Simulation summary

Within r2SCAN+rVV10, monazite-type CaSO4 (space group P21/c) is found to have a volume per atom of 13 Å³/atom. Experiment gives CaSO4 (Cmcm) a volume of 12.73 Å³/atom (diffraction).
Within HSE06 hybrid DFT, tetragonal Cs2AuH2I (space group P4/mmm, no. 123) is found to have a calculated band gap of 3.1 eV.
Within r2SCAN+rVV10 with the gap of HSE06, with independent particles, rhombohedral Li4In7AlGe4Sb4 (space group R3m, no. 160) is found to have an extinction coefficient k of the film at 365 nm of 2.68 and a Re(ñ) of the film at 365 nm of 4.08.
Within r2SCAN+U, orthorhombic lithium gallium oxide (space group Pnma, no. 62) is found to have a ρ of 4.51 g/cc. As measured, LiGaO2 (phase not stated) has a density of 4187 kg/m³ (single crystal, orthorhombic 2mm).
hexagonal bismuth telluride chloride (space group P63mc, no. 186) was studied in r2SCAN+rVV10, where its formation energy per atom equals -0.7 eV atom⁻¹. Measurements on it find a formation enthalpy of -165 kJ/mol (give or take 0.023, at 298 K, from vapour pressures).
hexagonal K3OsN3 (space group P63/m, no. 176) was studied in r2SCAN meta-GGA, where its formation energy per atom equals -0.3 eV atom⁻¹.
trigonal WN2H2 (space group P-3m1, no. 164) was studied in rev-vdW-DF2, where its formation energy per atom equals -0.3 eV atom⁻¹.
Within r2SCAN meta-GGA, monoclinic molybdenum dioxydichloride (space group Cc, no. 9) is found to have a ρ of 3.01 g/cc, an energy relative to the most stable decomposition products of -37 meV per atom and a cohesive energy per atom of 4.41 eV atom⁻¹. Experimentally, MoO2Cl2 (phase not stated) has a density of 3.31 g/cm³ (290 K).
Ba2La4Mg3HfTa2O18 (space group P21/c) was studied in r2SCAN meta-GGA, where its ρ equals 7.29 g/cc, its energy relative to the most stable decomposition products equals 13 meV per atom and its cohesive energy per atom equals 6.74 eV atom⁻¹.
Within r2SCAN meta-GGA, orthorhombic RaBaSi (space group Pnma, no. 62) is found to have a formation energy per atom of -0.4 eV atom⁻¹.
rhombohedral Hf4AsN4Br2 (space group R3m, no. 160) was studied in r2SCAN+D4, where its net magnetization equals 0.0 Bohr magnetons per atom.
monoclinic Sc3SeS3 (space group Cm, no. 8) was studied in r2SCAN meta-GGA, where its calculated band gap equals 0.0 eV.
Within r2SCAN meta-GGA, Sc2O3 (space group R-3c) is found to have an electronic contribution to the dielectric constant from r2SCAN of 4.39. In experiments on Sc2O3 (Ia-3), the electronic permittivity is 4 (from n squared).
Within r2SCAN meta-GGA, scheelite-type zirconium germanate is found to have a ρ of 6.02 g/cc, an energy relative to the most stable decomposition products of -15 meV per atom and a cohesive energy per atom of 6.29 eV atom⁻¹.
Within vdW-DF3-opt2, hexagonal Ba3Al2C3 (space group P-62m, no. 189) is found to have a calculated band gap of 0.0 eV.
triclinic SiPF7 (space group P1, no. 1) was studied in r2SCAN+rVV10, where its volume per atom equals 15 Å³/atom.